Calculated properties

With r2SCAN+rVV10, we obtain for Y2AgTe (space group Cmcm, #63) a crystallographic density Dx of 6.39 g/cm^3, an E_hull (compound itself excluded from the hull) of 21 meV/atom, a cohesive energy (E_coh) of 4.52 eV atom⁻¹ and a N(EF) of 0.57 per eV per atom.
With r²SCAN, we obtain for CaPd4Ga6 (space group P-6m2, #187) a rigidity modulus of 26 GPa and a Young's modulus (Y) of 73 GPa.
With HSE06, we obtain for Cu2CdGeSe3S (space group Cm) a formation energy per atom of -0.48 eV atom⁻¹.
With r²SCAN, we obtain for Ti3Cu3O (space group Fd-3m) a max. atomic moment of 0.26 μ_B, a μ0M of 0.19 T, a magnitude of the spin polarization at the Fermi level of 13 % and an energy of the lowest non-ferromagnetic order relative to the ferromagnetic state of 14 meV per magnetic atom.
With r²SCAN, we obtain for VAl10 (space group Fd-3m, #227) a rigidity modulus of 49 GPa and a Young's modulus (Y) of 126 GPa.
With HSE06, we obtain for YCuTe2 (space group I-42d, #122) a computed minimum vertical gap between the valence and conduction bands of 2.10 eV and a computed Eg (with SOC) of 1.86 eV. In the lab, YCuTe2 (low-temperature trigonal, P-3m1) shows a band gap of 0.6 eV (ceramic).
With r²SCAN, we obtain for the SrLaInO4 (100) surface (space group Pmc21, #26) a γ_surf of 1.05 J/m2.
With a hydrogen-like model (on r2SCAN's band mass), we obtain for interstitial F in GaAlSbAs (space group R3m) (remark: a hydrogen-like estimate) an energy of the defect's acceptor level (E_VBM = 0) of 0.05 eV and a depth of the defect's deepest level from the nearer band edge of 0.05 eV.
With the study of adsorption in HSE06+D4 (starting from r2SCAN's structures), we obtain for the YCu2ScTe4 (100) surface (space group P2/m, #10) a ΔE_ads(CO) at the HSE06-D4 level of -0.49 eV.
With HSE06 with spin-orbit coupling, we obtain for GeSiS4 (space group I-4, #82) an offset of the lowest direct bandgap above the fundamental bandgap (HSE06 hybrid functional with spin–orbit interaction) of 0.34 eV and a SOC-induced band gap narrowing (HSE06) of 0.01 eV.
With r²SCAN, we obtain for Pr2Pt3 (space group Cmce, #64) a cell volume per atom of 22.3 Å³/atom.
With r2SCAN+rVV10, we obtain for the Sr3Be2O5 (10-2) surface (space group P21/c, #14) an electron affinity at the semilocal level of 0.31 eV and an E_vac − E_VBM (semilocal DFT) of 4.84 eV.